stishovite (silicon dioxide) by PET-OMat-S (machine-learned potential) => compression modulus 266 GPa [observed: bulk modulus = 316 GPa (stishovite, adiabatic)]
CrO₃ (chromium(VI) oxide) (Ama2), +0.8% biaxial strain parallel to (010) by DFT-LDA => ΔE vs. the undeformed cell 0.323 meV/atom, mean in-plane stress (negative in compression) 0.511 GPa
Ba2 La1 Nb1 O6 (C2/m), -0.75% biaxial strain parallel to (010) by r2SCAN meta-GGA => me* 0.81 m₀
Pb₂ZrTiO₆ (lead zirconate titanate 50/50) (Pmm2) by DFT (PBEsol) => V/N 14 Å^3/atom
CdS (Cmc21) by DFT (PBE) => me* 0.13 m₀ [observed: CdS (P63mc): electron mass = 0.2 m_e (at Γ)]
hexagonal gallium(III) phosphide by GW (G0W0@PBEsol) => calculated bandgap 2.1 eV [observed: GaP (wurtzite, P63mc): band gap = 2.13 eV (nanostructure, 4 K)]
WO₂ (tungsten(IV) oxide), freestanding sheet by revPBE => calculated direct gap Eg,dir 1.878 eV
Ge1 Hf1 O7 Y2 (Cm) by MACE-MPA-0 (machine-learned potential) => V/N 16 Å^3/atom
Hg3Bi2 (P-3m1), on the lattice of Au3Bi2 by PW91 => calculated bandgap 0.0 eV
icosahedral boron arsenide (B₆As) by BLYP => V/N 10 Å^3/atom
Ca1 S8 Ti4 (R3̄m) by rSCAN => electronic density of states near the Fermi level (within about 0.4 eV) 0.450 states/eV per atom
Co3 Ta1 Zr2 (Cm) by EAM (force field) (remark: doubtful: it relaxed to a cell whose proportions differ from the given one's by over 8%) => compression modulus 136 GPa
C3 Nb1 Ta1 Ti1 (P3̄m1) by DFT (PBE) => electronic density of states near the Fermi level (within about 0.4 eV) 0.315 states/eV per atom
Ti6SiSb (P-6m2), at 7.5 GPa by DFT (PBE) => calculated bandgap 0.0 eV
Cd5 Sr2 Zn5 (P6̄m2) by PW91 => ΔHf -0.2 eV atom⁻¹
Cd3 S2 Se2 Zn1 (P3m1) by DFT (PBEsol) => lattice parameter a 4.115 Å, c 13.65 Å, density ρ 5.183 g/cc, average nearest-neighbor distance ⟨dNN⟩ 2.500 Å
Pb3 Se2 Sn1 Te2 (Pm) by rev-vdW-DF2 => V/N 32 Å^3/atom
L10 FePd (P4/mmm) by DFT-LDA => magnetization M 1.6 μB/atom [observed: Fe0.5Pd0.5 (alloy, Fm-3m): saturation moment per atom = 1.604 μB]
YAlO₃ (yttrium monoaluminate) (R3m) by rSCAN => reciprocal of the direction-averaged inverse hole effective mass 3.506 m₀
Al1 As5 Ga6 P2 (Cm), ε_[100] = +1%, uniaxial by GFN1-xTB (tight binding) => ΔE vs. the undeformed cell 0.432 meV/atom, uniaxial stress σ (positive in tension) 0.619 GPa
C2 N2 Nb3 Ti1 (R3m), +3% [112̄0] uniaxial strain, lateral dimensions fixed by DFT (PBEsol) => average nearest-neighbor distance ⟨dNN⟩ 2.171 Å, shortest N–neighbor distance in the first coordination shell 2.186 Å, longest N–neighbour distance in the first coordination sphere 2.281 Å
B1 magnesia, pressure: 10 GPa by rigid-ion Morse (force field) => V/N 9 Å^3/atom [observed: MgO (Fm-3m) at ambient pressure: volume = 9.35 Å³/atom (300 K, diffraction)]
HgBr (mercury(I) bromide) (I4/mmm), ε_[100] = +0.8%, uniaxial by HSE06@PBE => calculated direct gap Eg,dir 3.352 eV
Al1 C1 Mn1 V1 (P3m1), P3m1 configuration, 17% heteroatomic pairs by DFT (PBE) => V/N 12 Å^3/atom